First-principles data

| Crystal | Symmetry | System | Theory | Remark | net magnetization [μ_B/atom] | experiment |
|---|---|---|---|---|---|---|
| MnCoB2 | Pmn21 | - | LDA | - | 0.5 | Co0.5Mn0.5B (alloy, Pnma): saturation moment per atom = 0.4245 μB (VSM) |
| fcc Fe | Fm-3m | - | r2SCAN | not the ground state | 2.8 | Fe (fcc, Fm-3m): saturation moment per atom = 2.5 μB (film, metastable fcc, epitaxial, high-spin, lattice constant 3.65 A) |
| Rb2Mn3ZrF12 | R-3m | - | PBE+U | - | 0.3 | - |
| rhombohedral BiRuLa<sub>2</sub>O<sub>6</sub> | R3 | at a pressure of 10 GPa | HSE06 | - | 0.1 | - |
| HfVSi8C10 | Cm | - | PBE | - | 0.0 | - |
| L12 Fe3Pt | Pm-3m | +2.4% biaxial strain in the (001) plane, other dimensions held | PBEsol | - | 2.1 | unstrained Fe3Pt (Cu3Au type, Pm-3m): saturation moment per atom = 2.24 μB (0 K, ordered state) |
| orthorhombic PtNi<sub>5</sub> | Pmmm | [001] axis strained uniaxially by -1% | PBE | - | 0.6 | - |
| cubic perovskite BaRuO<sub>3</sub> | - | [111] axis strained uniaxially by +2% | revPBE | doubtful | 0.4 | unstrained BaRuO3 (3C cubic perovskite, Pm-3m): saturation moment per atom = 0.16 μB |
| MnHgSe2 | Cm | - | PBE | - | 0.0 | - |
| Al2TaCo3 | Cm | - | r2SCAN | - | 0.5 | - |
| trigonal RuIrCo | P3m1 | [11-20] axis strained uniaxially by +2% | r2SCAN | - | 0.0 | - |
| tetragonal RbCuMnS<sub>2</sub> | I-4m2 | -4.5% isotropic strain within the (001) plane | mBJ | - | 1.0 | - |
| trigonal Mn<sub>2</sub>Zn<sub>2</sub>Ta<sub>2</sub>O<sub>9</sub> | P-3c1 | - | r2SCAN | - | 0.0 | - |
| Fe7CoPdNi5 | P4mm | -1% biaxial strain in the (001) plane | PBEsol | - | 1.6 | - |
| cubic Mn<sub>16</sub>HgAl<sub>12</sub> | I-43m | - | PBE | - | 1.6 | - |
| tetragonal Co<sub>2</sub>SiGe | P4/mmm | [110] axis strained uniaxially by +1% | vdW-DF2 | - | 0.3 | - |
| monoclinic V<sub>2</sub>TaNbO<sub>8</sub> | C2/m | +3% biaxial strain parallel to (100), zero out-of-plane strain | LDA | - | 0.3 | - |
| Fe2PtNi | Pmmm | - | r2SCAN | - | 1.7 | - |
| monoclinic RbSbV<sub>2</sub>O<sub>7</sub> | P2/c | - | r2SCAN | - | 0.2 | - |
| monoclinic FeNbTe<sub>3</sub> | P2<sub>1</sub>/m | ferromagnetic order | r2SCAN+rVV10 | - | 0.4 | - |
| tetragonal TiNbCo<sub>4</sub>Al<sub>2</sub> | P4/mmm | - | revTPSS | - | 0.4 | - |
| CaCu5-type LaCo<sub>5</sub> | - | - | WC | - | 1.2 | saturation moment per atom = 1.18 μB (CaCu5 type, 4.2 K) |
| monoclinic SrFeVF<sub>10</sub> | Pc | - | r2SCAN | - | 0.0 | - |
| tetragonal Sr<sub>2</sub>MnFeO<sub>6</sub> | P4/mmm | - | PBE | - | 0.7 | - |
| Ni | - | -1.5% isotropic strain within the (001) plane | PBE | - | 0.6 | unstrained Ni (Fm-3m): saturation moment per atom = 0.6 μB (bulk value) |
| Heusler MnCo2Sb | Fm-3m | - | revPBE | - | 1.5 | - |
| Fe5Cu3 | I4/mmm | - | PBEsol | - | 1.6 | - |
| L12 VPt<sub>3</sub> | - | -1.5% isotropic strain within the (111) plane | PBEsol | - | 0.3 | unstrained VPt3 (Pm-3m): saturation moment per atom = 0.025 μB (4.2 K, high-field magnetization to 150 kOe) |
| Ag2CdV2O7 | P-421m | - | PBE+U | - | 0.0 | - |
| tetragonal Fe<sub>5</sub>Co<sub>3</sub>Mn<sub>2</sub> | P4/mmm | - | r2SCAN | - | 2.1 | - |
| hexagonal Fe<sub>2</sub>GeSi | P-6m2 | +1% isotropic strain within the (0001) plane | PBE | - | 0.6 | unstrained FeSi0.5Ge0.5 (alloy, P213): saturation moment per atom = 0.1 μB (polycrystal, spontaneous moment) |
| cubic SrSnCrNbO<sub>6</sub> | F-43m | - | PBE+U | not the ground state | 0.3 | - |